With Stillinger-Weber (force field), we obtain for CdHgTe2 [Cm] a volume of 34 Å³/atom. With optB88-vdW, we obtain for ZnO(10-10) (8.5 Å film) a surface energy of 1.3 J/m2. Calculations on SnO2(0001) [P3221] (8.3 Å film) with DFT-r2SCAN yield a mean distance to the nearest neighbour of 1.952 Å, a distance between the film's outermost nuclei of 6.099 Å and a shortest distance between two atoms of 1.919 Å. Calculations on TaNbC2(11-20) [R-3m] (6.3 Å film) with PET-MAD-S 1.6 (machine-learned potential) yield a surface energy of 3.4 J/m2. Calculations on β-Sn3N4(0001) (8.6 Å film) with DFT-PBE yield an ionization energy of 5.5 eV. In experiments on Sn3N4 (Fd-3m), the ionisation energy is 5.9 eV (film). Calculations on W4Se7S [R3m] with DFT (LDA) yield a hole mass (harmonic mean over directions) of 0.835 m_e. Calculations on Sc3In2N5 [R-3m] with DFT-PBEsol yield a theoretical widest gap near the Fermi level of 1.124 eV and a theoretical gap between filled and empty levels of 1.124 eV. Calculations on Mg substituting for In in InGa2N3 [Cmc21] (1 in 4) with DFT-PBEsol yield a substitution energy of -0.3 eV. Calculations on a (110) film of Nb (about 9 Å thick, with Mo for the outermost Nb) with DFT (LDA) yield a density of states within about 0.2 eV of the Fermi level of 0.951 states/eV per atom. With DFT-PBEsol, we obtain for a (10-10)-oriented film of NiCu2Al3 (about 7 Å thick ({211} on the underlying cubic axes), with In for the outermost Al) a mean distance to the nearest neighbour of 2.469 Å, a height between the outermost atoms of 6.609 Å and a distance from a replaced site to the nearest atom of the rest of the film of 2.551 Å. With DFT-PBE, we obtain for TaNbAsP(100) [Imm2] (5.0 Å film) a density of states within about 0.2 eV of the Fermi level of 0.687 states/eV per atom. Calculations on CdHgSnS4 [I-4] with DFT-PBEsol yield a lattice constant a of 5.572 Å and a lattice constant c of 11.17 Å. Calculations on a freestanding sheet of Ge3Si3P4As2 [Cm] (2 layers) with HSE06@PBE (remark: doubtful) yield an ionization energy of 5.2 eV. Calculations on a (110)-oriented film of RuAl (about 12 Å thick, with Zr for the outermost Al) with DFT (LDA) yield a work function of 4.6 eV. With DFT-PBEsol, we obtain for Cd4Zn2Te5S [P1] a bulk modulus of 46 GPa. Calculations on a (110)-oriented film of InLiO (about 9 Å thick (on the ordered crystal's own axes), with Tl for the outermost In) with WC yield a density of states within about 0.2 eV of the Fermi level of 0.213 states/eV per atom.